Q: What does G0W0 and the Wannier-Mott model, for the lowest exciton, which may be dark or indirect give for tetragonal BiOBr (P4/nmm) (on the r2SCAN+rVV10 structure) (remark: estimated for the indirect exciton, with the direct one at 3.81 eV, and with the binding by the Wannier–Mott model)?
A: The calculated optical band gap is 3.44 eV.
Measurements on it find a band gap of 2.65 eV (powder, diffuse-reflectance absorption edge).

Task: estimate the r²SCAN with independent particles and HSE06's gap, where absorption reaches 1 per μm result for EuVO4 (I41/amd) (on the r2SCAN structure).
Answer: calculated optical band gap 3.51 eV

Q: What does G0W0 and the Bethe-Salpeter equation, for the lowest exciton, which may be dark or indirect give for NaCl-type SrTe (structure relaxed with r2SCAN+rVV10) (remark: estimated for the indirect exciton, with the direct one at 3.90 eV)?
A: The calculated optical band gap is 3.09 eV.
When it is measured, the smallest direct gap is 3.6 eV (optical spectroscopy).

Task: estimate the r²SCAN with independent particles and HSE06's gap, where absorption reaches 1 per μm result for EuWO4 (I41/a) (on the r2SCAN structure).
Answer: calculated optical band gap 1.73 eV

Q: What does G0W0 and the Wannier-Mott model, for the lowest exciton, which may be dark or indirect give for Ba2BiInS5 (Cmc21) (on the r2SCAN+rVV10 structure) (remark: estimated for the indirect exciton, with the direct one at 2.95 eV, and with the binding by the Wannier–Mott model)?
A: The calculated optical band gap is 2.49 eV.
In experiments on it, the band gap is 1.55 eV (UV-vis-NIR optical absorption).

Task: estimate the G0W0 and the Wannier-Mott model, for the lowest exciton, which may be dark or indirect result for 1T-ZrSe2 (structure relaxed with r2SCAN+rVV10) (remark: estimated for the indirect exciton, with the direct one at 1.99 eV, and with the binding by the Wannier–Mott model).
Answer: calculated optical band gap 1.18 eV
When it is measured, the band gap is 1.18 eV.

Q: What does G0W0 and the Wannier-Mott model, for the lowest exciton, which may be dark or indirect give for wurtzite MgTe (P63mc) (on the r2SCAN+rVV10 structure) (remark: with the binding by the Wannier–Mott model)?
A: The calculated optical band gap is 4.06 eV.
Measurements on it find a band gap of 3.49 eV (β, wurtzite, direct).

Task: estimate the G0W0 and the Wannier-Mott model, for the lowest exciton, which may be dark or indirect result for Rb3Sb2Br9 (P-3m1) (on the r2SCAN+rVV10 structure) (remark: with the binding by the Wannier–Mott model).
Answer: calculated optical band gap 2.94 eV
Measurements on it find an optical gap of 2.48 eV (at an unstated temperature).

Q: What does r²SCAN with independent particles and HSE06's gap, where absorption reaches 1 per μm give for NaBa2Cu3S5 (C2/m, no. 12) (geometry: r2SCAN) (remark: by direct transitions alone, 0.58 eV above the indirect gap)?
A: The calculated optical band gap is 2.14 eV.

Task: estimate the G0W0 and the Wannier-Mott model, for the lowest exciton, which may be dark or indirect result for defect chalcopyrite ZnGa2S4 (geometry: r2SCAN) (remark: with the binding by the Wannier–Mott model).
Answer: calculated optical band gap 3.92 eV

Q: What does r²SCAN with independent particles and HSE06's gap, where absorption reaches 1 per μm give for orthorhombic Ba2SiO4 (Pnma, no. 62) (geometry: r2SCAN)?
A: The calculated optical band gap is 6.69 eV.

Task: estimate the r²SCAN+rVV10 with independent particles and HSE06's gap, where absorption reaches 1 per μm result for CsCu2I3 (Cmcm) (on the r2SCAN+rVV10 structure).
Answer: calculated optical band gap 3.70 eV

Task: estimate the r²SCAN+U+rVV10 with independent particles and HSE06's gap, where absorption reaches 1 per μm result for orthorhombic CuGeO3 (Pmma, no. 51) (cell and atomic positions from r²SCAN+U+rVV10).
Answer: calculated optical band gap 4.01 eV
In the lab, CuGeO3 (Pmma) shows a band gap of 3.5 eV (orthorhombic chain germanate, optical absorption).

Q: What does r²SCAN+U with independent particles and HSE06's gap, where absorption reaches 1 per μm give for NdFeO3 (Pnma, no. 62) (r2SCAN+U relaxed structure) (remark: 4f levels left out)?
A: The calculated optical band gap is 3.76 eV.
As measured, it has an optical gap of 2.06 eV (orthorhombic).

Task: estimate the r²SCAN+rVV10 with independent particles and G0W0's gap, where absorption reaches 1 per μm result for rock salt RbI (Fm-3m, no. 225) (structure relaxed with r2SCAN+rVV10).
Answer: calculated optical band gap 6.52 eV
Experiment gives RbI (Fm-3m) a band gap of 6.1 eV (rocksalt).

Task: estimate the r²SCAN with spin-orbit coupling, by independent particles and with the shift to HSE06's gap, where absorption reaches 1 per μm result for LiBaF3 (Pm-3m, no. 221) (geometry: r2SCAN).
Answer: calculated optical band gap 9.57 eV
In the lab, LiBaF3 (Pm-3m) shows an optical gap of 10.08 eV (single crystal, VUV absorption edge).

Task: estimate the r²SCAN+rVV10 with independent particles and HSE06's gap, where absorption reaches 1 per μm result for Rb3Ta2AsS11 (Cc, no. 9) (structure relaxed with r2SCAN+rVV10) (remark: by direct transitions alone, 0.08 eV above the indirect gap).
Answer: calculated optical band gap 2.85 eV
In the lab, it shows an optical gap of 2.21 eV (powder, electronic absorption spectroscopy).

Task: estimate the r²SCAN+U with independent particles and r²SCAN+U's gap, where absorption reaches 1 per μm result for spinel CoCr2O4 (Fd-3m, no. 227) (r2SCAN+U relaxed structure).
Answer: calculated optical band gap 2.69 eV
In experiments on it, the band gap is 2.5 eV (single crystal, 10 K, optical conductivity onset from reflectivity).

Task: estimate the r²SCAN+U+rVV10 with independent particles and HSE06's gap, where absorption reaches 1 per μm result for monoclinic CrCl3 (cell and atomic positions from r²SCAN+U+rVV10) (remark: by direct transitions alone, 0.13 eV above the indirect gap).
Answer: calculated optical band gap 3.99 eV
In the lab, it shows an optical gap of 3.1 eV (monoclinic layered, optical transmission).

Q: What does G0W0 and the Bethe-Salpeter equation, for the lowest exciton, which may be dark or indirect give for RbY(TeO3)2 (Pnma, no. 62) (geometry: r2SCAN)?
A: The calculated optical band gap is 4.51 eV.

Q: What does r²SCAN with independent particles and HSE06's gap, where absorption reaches 1 per μm give for Ba5(BO3)3F (Pnma, no. 62) (geometry: r2SCAN)?
A: The calculated optical band gap is 6.31 eV.
Measurements on it find an optical gap of 5.3 eV (orthorhombic, Sr5(BO3)3F type, single crystal, 300 K, optical absorption).

Task: estimate the G0W0 and the Wannier-Mott model, for the lowest exciton, which may be dark or indirect result for Dy2S3 (Pnma) (on the r2SCAN structure) (remark: with the binding by the Wannier–Mott model; 4f levels left out).
Answer: calculated optical band gap 1.85 eV
In experiments on it, the band gap is 1.77 eV (orthorhombic).

Task: estimate the r²SCAN+rVV10 with independent particles and HSE06's gap, where absorption reaches 1 per μm result for Rb2AgVS4 (Fddd) (on the r2SCAN+rVV10 structure) (remark: by direct transitions alone, 0.15 eV above the indirect gap).
Answer: calculated optical band gap 2.51 eV

Q: What does r²SCAN with independent particles and HSE06's gap, where absorption reaches 1 per μm give for Rb3Ti3O(PO4)3(P2O7) (Pca21) (on the r2SCAN structure)?
A: The calculated optical band gap is 4.60 eV.
Experimentally, it has a band gap of 3.54 eV (orthorhombic, UV-Vis diffuse reflectance).

Q: What does r²SCAN with independent particles and HSE06's gap, where absorption reaches 1 per μm give for P-phase NaNbO3 (Pbcm) (on the r2SCAN structure)?
A: The calculated optical band gap is 4.26 eV.
In experiments on it, the band gap is 3.4 eV (photoconductivity).

Q: What does G0W0 and the Bethe-Salpeter equation, for the lowest exciton, which may be dark or indirect give for rock-salt SrO (Fm-3m) (on the r2SCAN structure) (remark: estimated for the indirect exciton, with the direct one at 5.26 eV)?
A: The calculated optical band gap is 5.13 eV.
In the lab, SrO (Fm-3m) shows a band gap of 5.8 eV.

Q: What does r²SCAN+rVV10 with independent particles and HSE06's gap, where absorption reaches 1 per μm give for LiI (Fm-3m, no. 225) (structure relaxed with r2SCAN+rVV10) (remark: by direct transitions alone, 0.11 eV above the indirect gap)?
A: The calculated optical band gap is 5.41 eV.
In experiments on LiI (Fm-3m), the band gap is 6.1 eV (NaCl structure).

Task: estimate the r²SCAN with independent particles and HSE06's gap, where absorption reaches 1 per μm result for tetragonal LaOCl (geometry: r2SCAN).
Answer: calculated optical band gap 6.46 eV

Q: What does r²SCAN+U+rVV10 with independent particles and HSE06's gap, where absorption reaches 1 per μm give for MnI2 (P-3m1) (on the r2SCAN+U+rVV10 structure) (remark: by direct transitions alone, 0.74 eV above the indirect gap)?
A: The calculated optical band gap is 4.00 eV.
When MnI2 (P-3m1) is measured, the band gap is 4.4 eV (film, 1 layer, scanning tunnelling microscopy and spectroscopy).

Task: estimate the r²SCAN+rVV10 with independent particles and HSE06's gap, where absorption reaches 1 per μm result for Ba2In2Se5 (Pbca) (on the r2SCAN+rVV10 structure).
Answer: calculated optical band gap 2.50 eV

Task: estimate the G0W0 and the Wannier-Mott model, for the lowest exciton, which may be dark or indirect result for Tl2Hg3Se4 (C2/c) (on the r2SCAN+rVV10 structure) (remark: estimated for the indirect exciton, with the direct one at 1.98 eV, and with the binding by the Wannier–Mott model).
Answer: calculated optical band gap 1.90 eV
In the lab, it shows an optical gap of 1.57 eV (at an unstated temperature).

Task: estimate the G0W0 and the Wannier-Mott model, for the lowest exciton, which may be dark or indirect result for hexagonal GaN (geometry: r2SCAN) (remark: with the binding by the Wannier–Mott model).
Answer: calculated optical band gap 3.44 eV
Experiment gives it a band gap of 3.42 eV (wurtzite, 300 K).